Computed values

formula & space group & system & functional & calculated Eg^dir [eV] & expt. \\
\hline
N₂SrV & No. 14 & - & DFT-HSE06 & 1.393 & - \\
InGa2As3 & Imm2 & - & SCAN & 0.259 & - \\
AsGaIn₂P₂ & No. 44 & (0 1 0) slab, 12.2 Å slab & HSE06@PBE & 1.687 & - \\
orthorhombic MgGeN2 & Pna21 & - & GLLB-SC & 4.437 & MgGeN2 (Pna21): band gap = 4.28 eV (film, optical transmittance) \\
Mg₂S₃Sn & No. 164 & (101̄0) slab, 6.6 Å slab & HSE06@PBE & 3.070 & - \\
SSeSi & No. 156 & two-dimensional (2D) nanosheet, 1-layer slab & PBE+D3(BJ) & 1.421 & - \\
AlGaN₂ & No. 156 & (112̄0) slab, 9.4 Å slab & PBE0@PBE & 4.340 & - \\
S₃Sb₄Se₃ & No. 10 & two-dimensional (2D) nanosheet, 2-layer stack & HSE06@PBE & 0.680 & S3Sb4Se3 (alloy, Pnma): band gap = 1.33 eV (nanostructure, optical absorption) \\
C₂SiZr & No. 186 & - & HSE06@PBE & 1.659 & - \\
GaInSe₂ & No. 156 & two-dimensional (2D) nanosheet, 2-layer stack & DFT-HSE06 & 1.895 & - \\
β-N₄Si₃ & - & (0001) slab, 7.3 Å slab & PBE+D3(BJ) & 1.882 & bulk N4Si3 (cubic spinel, Fd-3m): band gap = 4.8 eV (powder, soft X-ray absorption and emission spectroscopy) \\
BN & No. 187 & - & r²SCAN+rVV10 & 5.090 & BN (hexagonal (layered), P63/mmc): smallest direct gap = 6.42 eV (film, 300 K, photocurrent excitation spectroscopy) \\